CH2ON4 (P41212): calculated and measured properties

Volume. Calculations give 9.88 Å³/atom with r²SCAN+rVV10. Experiment gives 10.51 Å³/atom (296 K, diffraction).